Computed values

intermetallic CoRuNi2 (space group C2/m) was studied in PET-OMat-S (machine-learned potential) (remark: without LO-TO splitting), where its top optical phonon equals 263 cm⁻¹.
Within r2SCAN, hcp Pd (space group P6_3/mmc) (remark: doubtful: it includes the strain energy of another functional's geometry) is found to have an energy relative to the fcc structure of 29.35 meV/atom.
Within r2SCAN, delafossite CuAlO2 (space group R-3m) is found to have an energy of formation of -2.34 eV per atom.
stannite-type Cu2ZnSnSe4 (+2.4% biaxial strain in the (001) plane) was studied in PBE, where its volume equals 24.4 Å³ per atom. When unstrained Cu2ZnSnSe4 (I-42m) is measured, the volume is 22.93 Å³/atom (diffraction).
Within MACE-MPA-0 (machine-learned potential), VNbCN (space group R3m) (-0.8% biaxial strain in the (0001) plane) is found to have an energy relative to the unstrained cell of 1.595 meV/atom and a mean in-plane stress, positive in tension of -3.186 GPa.
Within PBE, hafnium molybdenum oxide (HfMoO5) (space group Pm) (-3% uniaxial strain along [100]) is found to have a volume of 13.7 Å³ per atom.
Within HSE06, wurtzite InP (space group P63mc) is found to have a computed band gap of 1.09 eV. Measurements on InP (P63mc) find a band gap of 1.42 eV (nanostructure, 300 K, photoluminescence).
Within r2SCAN, rock-salt CdTe (space group Fm-3m) (+1% biaxial strain in the (001) plane, other dimensions held) is found to have a mean Fermi velocity of 4.458 10⁵ m/s, an energy relative to the unstrained cell of 2.070 meV/atom and a mean in-plane stress, positive in tension of 1.179 GPa.
SnMoTe4 (space group P2/m) was studied in LDA, where its density of states within about 0.2 eV of the Fermi level equals 0.668 states/eV per atom.
Within PBE, Ge3Si13 (space group Pm) (+1.5% biaxial strain in the (001) plane) is found to have a lattice constant a of 6.865 Å, a lattice constant b of 3.967 Å, a lattice constant c of 12.89 Å, a density of 2.802 g/cm³, a mean distance to the nearest neighbour of 2.388 Å and a shortest distance from Ge to its first shell of neighbours of 2.426 Å.
An atomically thin sheet of SnBiSbTe4 (+3% uniaxial strain in its plane, at right angles to a shortest lattice vector) was studied in HSE06@PBE, where its ionization potential equals 5.30 eV.
An atomically thin sheet of nickel chloride (NiCl2) was studied in HSE06, where its net moment equals 0.67 μB per atom.
GeSn3O8 (space group P-4m2) was studied in PBEsol, where its hole mass (harmonic mean over directions) equals 2.545 m_e.
ordered Cd0.5Zn0.5Te (space group R-3m) was studied in rSCAN, where its density of states within about 0.2 eV of the Fermi level equals 0.396 states/eV per atom and its mean Fermi velocity equals 5.159 10⁵ m/s.
Within r2SCAN, Cr3GaO (space group Pm-3m) is found to have a lowest optical phonon at the zone centre (negative if imaginary) of -102.6 cm⁻¹.
Within PBEsol, ordered Hf0.6Ti0.4N (space group R-3m) (-1% uniaxial strain along [0001]) is found to have a density of states within about 0.2 eV of the Fermi level of 0.371 states/eV per atom, an energy relative to the unstrained cell of 1.240 meV/atom and a uniaxial stress, positive in tension of -3.616 GPa.